- V2MoRu (space group Fm-3m), at 4.5 GPa: MACE-MPA-0 (machine-learned potential) average volume per atom 13.9 Å^3/atom
- monoclinic B2MnO4 (space group C2/c): PBE+U calculated E_CBM − E_VBM over the mesh k-points only (may exceed the true Eg, taken as 0 if below 0.1 eV) 4.30 eV
- trigonal ordered IrNiSi0.5Ge0.5 (space group P3m1), pressurized to 2.5 GPa: DFT-PBEsol average volume per atom 12.5 Å^3/atom
- Fe2PI (space group P-6m2): PW91 magnetization M 1.15 μB/atom
- cubic GaMo4Se8 (space group F-43m): DFT (r2SCAN) maximum local spin moment 0.186 μB
- tetragonal CrCuGaRu (space group P4mm), pressurized to 12 GPa: DFT-PBEsol density of electronic states g(E) within roughly 0.4 eV on either side of the Fermi level 0.702 states/eV per atom, maximum local spin moment 3.046 μB
- Li2Ag (space group P6/mmm): DFT-PBEsol incompressibility 37 GPa
- rhombohedral ordered FeCo2In0.5Al0.5 (space group R-3m), +3.6% biaxial (0001) strain at constant perpendicular cell length: r2SCAN+rVV10 maximum local spin moment 3.016 μB
- tetragonal CoNiSi4 (space group P4/mmm), +3% biaxial (001) strain at constant perpendicular cell length: GFN1-xTB (tight binding) elastic strain energy 19.73 meV per atom, average in-plane normal stress (+ tensile, − compressive) 6.791 GPa
- VOs2Al (space group Fm-3m): DFT-PBE density of electronic states g(E) within roughly 0.2 eV on either side of the Fermi level 0.259 states/eV per atom, average electron speed at the Fermi level 3.742 10⁵ m/s
- hexagonal ordered W0.25Mo0.75C (space group P6_3/mmc), ε_biax = +2.4% in the (0001) plane: PET-OMAD-S (machine-learned potential) elastic strain energy 22.74 meV per atom, average in-plane normal stress (+ tensile, − compressive) 14.20 GPa
- orthorhombic BiKNb2O6 (space group Pmm2): DFT-PBE average volume per atom 13.7 Å^3/atom
- hexagonal ordered Na0.5Li0.5BaAs (space group P-62m): DFT (r2SCAN) (remark: doubtful: it includes the strain energy of another functional's geometry) ΔEf -1.08 eV/atom
- HfV4N5 (space group I4/mmm), at 3 GPa: DFT-PBE length of lattice vector a 2.972 angstrom, c lattice constant 21.34 angstrom, mass per unit volume 7.965 g cm⁻³, nearest-neighbor distance averaged over all atoms 2.021 angstrom, mean V-site bond distance (CN = 6) 2.113 angstrom
- rhombohedral Ge7Si6Sn (space group R3), ε_biax = +1.6% in the (0001) plane: PET-OMat-S (machine-learned potential) elastic strain energy 5.640 meV per atom, average in-plane normal stress (+ tensile, − compressive) 2.409 GPa
- W2SeTe3 (space group P3m1), -2.4% biaxial strain in the (0001) plane: PBE+D3(BJ) calculated Eg^dir 1.023 eV
- monoclinic C6SnTi5 (space group C2/m): DFT-PBE ΔEf -0.39 eV/atom
- monoclinic AuBr2ClCs (space group Cm), ε_biax = +2% in the (100) plane: DFT-PBEsol maximum first-shell Cs–neighbour separation r_max 3.998 angstrom, perpendicular strain ε⊥ along the (100) normal -1.865 %
- monoclinic C4MoNbTa2 (space group Cm), ε_biax = +0.8% in the (001) plane: PET-OMAD-S (machine-learned potential) elastic strain energy 2.392 meV per atom, average in-plane normal stress (+ tensile, − compressive) 4.348 GPa
- rhombohedral CoFeSi4 (space group R-3m), uniaxially strained by -1.2% along [1-100]: DFT-PBEsol average volume per atom 12.7 Å^3/atom
- WReSe3Te (space group P3m1): rev-vdW-DF2 minimum optical phonon frequency ω_min at the Γ point (imaginary modes negative) 11.26 cm⁻¹
- orthorhombic Mo2NbW3 (space group Amm2), uniaxially strained by +1.5% along [010]: DFT (r2SCAN) average volume per atom 16.3 Å^3/atom
- TiSnS4, sheet, +2.4% biaxial strain in its plane: PW91 electron affinity χ 6.50 eV
- tetragonal barium indium tantalate (space group P4/mmm), ε_biax = -1% in the (110) plane: DFT-PBEsol average volume per atom 14.0 Å^3/atom
- tetragonal O6RuSr2Zr (space group I4/m), ε_biax = -4.5% in the (001) plane: DFT (r2SCAN) length of lattice vector a 5.412 angstrom, c lattice constant 8.386 angstrom, mass per unit volume 6.268 g cm⁻³, nearest-neighbor distance averaged over all atoms 2.085 angstrom, minimum first-shell distance around Zr 2.011 angstrom, maximum first-shell Zr–neighbour separation r_max 2.140 angstrom
- orthorhombic ordered Sn0.5Si0.25Ge0.25S2 (space group Pmmm): SevenNet-0 (machine-learned potential) (remark: doubtful: it relaxed to a cell whose proportions differ from the given one's by over 8%) average volume per atom 23.7 Å^3/atom
- rhombohedral ordered Ge0.75Si0.25 (space group R3m), ε_biax = -2.25% in the (0001) plane: DFT-PBEsol average volume per atom 21.2 Å^3/atom
- TiMo (space group Cmmm): DFT-PBE density of electronic states g(E) within roughly 0.2 eV on either side of the Fermi level 1.207 states/eV per atom, average electron speed at the Fermi level 4.422 10⁵ m/s, shear modulus (VRH average) 42.58 GPa, polycrystalline Young's modulus (Hill) 118.2 GPa
- tetragonal AlAuSeTe (space group P4/nmm): WC average volume per atom 22.8 Å^3/atom
- rutile tellurium dioxide: DFT-PBE average volume per atom 14.8 Å^3/atom [lab value: volume 14.50 Å³/atom (diffraction)]
- rhombohedral AlBi2FeO6 (space group R3): hybrid DFT (HSE06) calculated VBM–CBM gap 3.18 eV
- cubic perovskite potassium nickel trifluoride: DFT (r2SCAN) (remark: not the ground state) maximum local spin moment 1.800 μB [lab value: ordered moment 2.2 μB (perovskite, for Ni)]